Calculated properties

## hexagonal close-packed argon, at 2 GPa
HSE06+D3 results
calculated direct band gap: 10.60 eV
measured: Ar (Fm-3m) at ambient pressure: band gap 14.16 eV (limit of the j=3/2 exciton series)

## HfZrS2Te2 in Cm, +2% biaxial strain parallel to (100)
rVV10 results
remark: doubtful: the gap is so narrow that the bands may be crossed or inverted
calculated direct band gap: 0.412 eV

## h-magnesium oxide, at 2 GPa
r²SCAN0 results
calculated direct band gap: 6.274 eV
measured: MgO (rock-salt, Fm-3m) at ambient pressure: band gap 7.8 eV (approximate)

## Sc6ZnGeN8 in P-42m
evGW0@PBEsol results
calculated direct band gap: 2.986 eV

## SnGe4S2Te3 in Cm
N12-SX results
calculated direct band gap: 0.619 eV

## galena (lead sulfide), ε_[110] = -1.5%, uniaxial
rVV10 results
calculated direct band gap: 0.403 eV
measured: unstrained PbS (rocksalt, Fm-3m): smallest direct gap 0.41 eV (300 K, direct)

## Li2ScO2F in P-3m1
DSH results
calculated direct band gap: 8.642 eV

## titanium orthosilicate in Pmc21
DD-r²SCANH results
calculated direct band gap: 5.274 eV

## LiTiRhGe in F-43m
WC results
calculated direct band gap: 1.594 eV

## HgCd2Zn3Te6 in P3m1
DFT-LDA results
remark: doubtful: the gap is so narrow that the bands may be crossed or inverted
calculated direct band gap: 0.119 eV

## NaCuSe in Cmcm
HSE results
calculated direct band gap: 3.165 eV

## Zn6Se2TeS3 in P1
DD-r²SCANH results
calculated direct band gap: 2.864 eV

## POFCl2 in P21/c, at 8 GPa
rVV10 results
calculated direct band gap: 5.062 eV

## Al2O3 in R-3
evGW@r²SCAN results
calculated direct band gap: 9.695 eV
measured: Al2O3 (hR10, R-3c): band gap 8.7 eV (ceramic, >99% purity)

## CuMgAs in P63mc
HSEsol results
remark: doubtful
calculated direct band gap: 0.911 eV

## NaCaAs in F-43m, same cell size and shape as NaCaP
HSE results
calculated direct band gap: 2.687 eV

## InAl3Sb4 in Amm2
mBJ results
calculated direct band gap: 1.347 eV

## PbCd2STe2 in P3m1
DD-RSH-CAM results
calculated direct band gap: 2.188 eV

## Ag2HgSiSe4 in Pmn21, same cell size and shape as Ag2HgSiS4
LC-ωPBE results
calculated direct band gap: 6.048 eV

## stannite-type copper zinc germanium selenide, ε_[100] = -2.4%, uniaxial
PBEsol0 results
calculated direct band gap: 1.536 eV
energy difference ΔE with respect to the unstrained lattice: 2.011 meV per atom
longitudinal stress in uniaxial tension (+) or compression (−): -1.223 GPa
measured: unstrained Cu2ZnGeSe4 (I-4): band gap 1.38 eV (powder, diffuse reflectance)

## Rb2Pt in Fm-3m
WC results
calculated direct band gap: 1.464 eV

## Fr2K3Cl5 in C2/m
DD-r²SCANH results
calculated direct band gap: 8.000 eV

## MgZn2O3 in Immm
HSE results
calculated direct band gap: 4.248 eV
measured: MgZn2O3 (alloy, P63mc): band gap 3.99 eV (film, optical transmission)

## K2Sn2PSb in P3m1, same cell size and shape as Rb2Sn2PSb
HSE results
calculated direct band gap: 0.420 eV